Simulation summary

1. Pr2Te4O11 [C2/c, #15]: DFT-r2SCAN average volume per atom 15.7 A^3/atom [experiment: volume 15.30 Å³/atom (diffraction)]
2. SiBr3 [C2/m, #12]: r²SCAN+rVV10 nearest-neighbour bond length d(Si–Br) 2.20 angstrom